Simulation summary

TiNbIr2SiGe [P3m1, no. 156], superlattice with a 1 + 1 repeat / PBEsol / θD from elastic constants 397.7 K
Hg2SeS [P-4m2, no. 115], superlattice with a 3 + 3 repeat / Stillinger-Weber (force field) / polycrystalline shear modulus in the Voigt-Reuss-Hill approximation 21.21 GPa / E_Hill 56.84 GPa / Hill-averaged Poisson ratio 0.340 / aggregate compressional wave velocity VP 3.309 km s⁻¹ / polycrystalline shear wave velocity 1.628 km s⁻¹ / θD from elastic constants 182.4 K
TaPdPtNi [P4/mmm, no. 123], superlattice with a 2 + 2 repeat / EAM (force field) (remark: doubtful: it relaxed to a cell whose proportions differ from the given one's by over 8%) / cell volume per atom 14.6 Å3/atom
L10 CoNi [P4/mmm, no. 123], superlattice with a 1 + 1 repeat / MACE-MPA-0 (machine-learned potential) / cell volume per atom 11.0 Å3/atom
Ge4SPoTe2 [Fmm2, no. 42] / HSE06 / theoretical band gap Eg 0.46 eV
Ni3GaTe2, 2D slab, 2L, parallel orientation, Te eclipsing Te / LDA / mean density of states in a window of roughly ±0.2 eV centred on EF 0.622 states/eV per atom / adhesion energy between the two layers 0.199 J m⁻²
Sr2CeZrN4 [P2/m], 1 + 1 superlattice / r2SCAN / cell volume per atom 15.8 Å3/atom
FeCo2Si [Fm-3m, no. 225] / LDA / mean density of states in a window of roughly ±0.4 eV centred on EF 1.198 states/eV per atom / spin polarisation near the Fermi level -65.97 % / largest on-site spin moment 2.552 μ_B / MAE per atom (> 0 for easy axis) 0.000 meV per atom / magnetocrystalline anisotropy constant K (K > 0 for an easy axis) 0.000 MJ/m³ / local orbital moment on the most magnetic species 0.066 μ_B; vs expt.: ordered moment 2.6 μB (L2_1 full Heusler, for Fe, 300 K, XMCD at L2)
SrNiRuSiGe [P-4m2, no. 115], superlattice with a 2 + 2 repeat / r2SCAN / cell volume per atom 18.0 Å3/atom
Rb2AgAuC4 [Pmmm, no. 47], superlattice with a 1 + 1 repeat / r2SCAN (remark: doubtful) / hole effective mass mh* harmonically averaged over directions 0.701 m0
M'-YTaO4 [P2/c] / CAM-B3LYP / theoretical band gap Eg 8.95 eV; vs expt.: optical gap 5.1 eV (at an unstated temperature, from absorption and luminescence, on a powder)
AlS [I4/mmm, no. 139] / HSE06 / heat of formation -0.79 eV atom⁻¹